Computed values

Task: estimate the MGGAC result for hexagonal Al$_2$GaMn (space group P6$_3$/mmc, No. 194) (uudd state).
Answer: DOS within ~0.4 eV of E$_F$ 0.412 states/eV per atom and highest spin magnetic moment among all atomic sites 2.562 μ_B

Q: What does PET-OMAD-S (machine-learned potential) give for monoclinic Au$_7$Ga$_2$In$_2$ (space group C2/m, No. 12) (-1% isotropic strain within the (001) plane)?
A: The cell volume per atom is 19.2 A^3/atom.

Q: What does MACE-MPA-0 (machine-learned potential) give for cubic GeMn (space group P2$_1$3, No. 198) ([001] axis strained uniaxially by -3%)?
A: The cell volume per atom is 13.2 A^3/atom.

Q: What does DFT (r2SCAN) give for cubic Au$_3$Co (space group Pm$\bar{3}$m, No. 221) (remark: not the ground state)?
A: The D$_{calc}$ is 16.48 g/cm^3, the mean nearest-neighbor separation is 2.850 Å, the lattice parameter along the a axis is 4.030 Å and the mean distance d$_{avg}$ of the 12 nearest atoms from the Au site is 2.850 Å.

Task: estimate the DFT (r2SCAN) result for monoclinic HfO$_5$W (space group Pm, No. 6) (+1% isotropic strain within the (001) plane).
Answer: lattice parameter along the a axis 6.469 Å, cell length b 3.813 Å, lattice parameter c 7.375 Å, D$_{calc}$ 8.079 g/cm^3, mean nearest-neighbor separation 1.898 Å and shortest Hf–X distance (X in the first shell) 1.952 Å

Q: What does SevenNet-l3i5 (machine-learned potential) give for Mn4N (space group Pm-3m) (-1.5% biaxial strain in the (110) plane)?
A: The E$_{strain}$ is 3.843 meV/atom and the average in-plane stress (σ$_{xx}$ + σ$_{yy}$)/2 (tensile > 0) is -4.216 GPa.

Task: estimate the DFT (PBEsol) result for rhombohedral AuC$_2$KN$_2$ (space group R$\bar{3}$m, No. 166).
Answer: elastic stiffness c13 17.19 GPa, elastic stiffness c33 73.75 GPa, elastic stiffness c44 0.97 GPa and VRH Poisson's ratio 0.395

Q: What does PET-OMat-S (machine-learned potential) give for hexagonal Al$_3$CuIrLa$_3$Ni (space group P$\bar{6}$2m, No. 189)?
A: The cell volume per atom is 21.1 A^3/atom.

Task: estimate the DFT (LDA) result for triclinic C$_8$H$_6$F$_4$ (space group P$\bar{1}$, No. 2) (remark: doubtful: it includes the strain energy of another functional's geometry).
Answer: formation energy -0.57 eV/atom

Q: What does DFT (r2SCAN) give for Li2TaO3 (space group C2/m) (Imm2 order)?
A: The DOS within ~0.4 eV of E$_F$ is 0.173 states/eV per atom and the ΔE vs. C2/m order is -5.006 meV/atom.

Task: estimate the rMS-RPBEl result for monoclinic N$_4$TiWZr$_2$ (space group C2/m, No. 12) (-1.5% isotropic strain within the (100) plane).
Answer: DOS within ~0.2 eV of E$_F$ 0.301 states/eV per atom

Q: What does hybrid DFT (HSE06) give for orthorhombic Lu$_2$S$_3$ (space group Pnma, No. 62) ([001] axis strained uniaxially by +1%)?
A: The theoretical smallest direct gap is 1.554 eV.

Task: estimate the sX-LDA result for monoclinic C$_2$H$_6$Cd (space group P2$_1$/c, No. 14) (sheared by +4.5% between the [010] and [100] axes).
Answer: theoretical smallest direct gap 4.298 eV

Q: What does DFT (r2SCAN) give for tetragonal H$_5$K$_2$Sc (space group P4/mmm, No. 123)?
A: The elastic stiffness c13 is 5.25 GPa, the elastic stiffness c33 is 62.45 GPa, the elastic stiffness c44 is 7.00 GPa, the VRH Poisson's ratio is 0.250, the v$_L$ (polycrystal) is 4.533 km s⁻¹ and the v$_t$ (polycrystal) is 2.619 km s⁻¹.

Q: What does DFT (PBEsol) give for monoclinic ordered Mg$_{0.5}$Cd$_{0.25}$Zn$_{0.25}$O (space group Pm, No. 6) ([100] axis strained uniaxially by -0.8%)?
A: The cell volume per atom is 12.8 A^3/atom.

Task: estimate the PBEsol+D3(BJ) result for monoclinic Al$_2$As$_3$Ga$_4$P$_3$ (space group Pm, No. 6) ([100] axis strained uniaxially by +2.4%).
Answer: average electron effective mass 0.20 m0

Task: estimate the hybrid DFT (HSE06) result for tetragonal Ca$_2$F$_2$O$_3$Ti (space group P4/nmm, No. 129).
Answer: average electron effective mass 0.84 m0

Task: estimate the DFT (r2SCAN) result for tetragonal CrIr (space group P4/mmm, No. 123) (remark: doubtful: a missing or small moment may come from starting with too little spin, or none).
Answer: elastic stiffness c13 234.2 GPa, elastic stiffness c33 519.4 GPa and elastic stiffness c44 233.4 GPa

Q: What does DFT (r2SCAN) give for AgAl (space group Cmmm)?
A: The cell volume per atom is 19.2 A^3/atom.
When AgAl (R-3m) is measured, the volume is 17.18 Å³/atom (diffraction).

Q: What does DFT (PBEsol) give for orthorhombic CdP$_2$ (space group Pna2$_1$, No. 33) (under an applied pressure of 3 GPa)?
A: The average electron effective mass is 0.48 m0.

Q: What does revTPSS give for MgSc2Ir (space group P4/mmm)?
A: The DOS within ~0.2 eV of E$_F$ is 0.597 states/eV per atom and the ⟨v$_F$⟩ is 4.020 10⁵ m/s.

Task: estimate the DFT (LDA) result for L10 CoPt (+1.5% isotropic strain within the (001) plane).
Answer: theoretical energy gap 0.00 eV
Experimentally, unstrained CoPt (phase not stated) has a band gap of 0 eV (metallic, no gap).

Q: What does EAM (force field) give for tetragonal Fe$_7$Pd (space group I4/mmm, No. 139)?
A: The bulk elastic modulus is 177 GPa.

Q: What does hybrid DFT (HSE06) give for orthorhombic CaO$_3$Zr (space group Pnma, No. 62) ([010] axis strained uniaxially by -0.8%)?
A: The theoretical energy gap is 5.57 eV.

Q: What does r²SCAN+rVV10 give for orthorhombic MoNbTe$_4$ (space group Amm2, No. 38) ([100] axis strained uniaxially by -1.6%)?
A: The largest Nb–ligand distance in the first coordination shell is 2.803 Å and the average strain perpendicular to the loading direction is 0.553 %.

Q: What does r²SCAN+D3(BJ)-ATM give for Y3VO6 (space group R3)?
A: The cell volume per atom is 13.1 A^3/atom.

Q: What does DFT (r2SCAN) give for tetragonal BaBiFSe$_2$ (space group P4/nmm, No. 129) ([110] axis strained uniaxially by +0.5%) (remark: doubtful: two programs disagree under PBEsol)?
A: The harmonic mean of the directional hole effective masses is 0.339 m0.

Q: What does LDA (VWN) give for cubic AuMo$_3$ (space group Pm$\bar{3}$n, No. 223)?
A: The theoretical energy gap is 0.00 eV.

Q: What does DFT (PBEsol) give for monoclinic O$_7$Sb$_2$Zn$_2$ (space group C2/m, No. 12)?
A: The harmonic mean of the directional hole effective masses is 2.661 m0.

Q: What does HSE06+D3 give for triclinic C$_{14}$H$_{14}$N$_4$O$_6$ (space group P$\bar{1}$, No. 2)?
A: The cell volume per atom is 9.0 A^3/atom.
Experimentally, it has a volume of 9.09 Å³/atom (100 K, diffraction).

Q: What does r²SCAN+rVV10 give for orthorhombic Ag$_3$AuLa$_2$ (space group Pmm2, No. 25)?
A: The DOS within ~0.2 eV of E$_F$ is 0.787 states/eV per atom.

Q: What does OFR2 give for trigonal NiTi (space group P31m, No. 157)?
A: The theoretical energy gap is 0.00 eV.
As measured, NiTi (austenite, Pm-3m) has a band gap of 0 eV (metallic, no gap).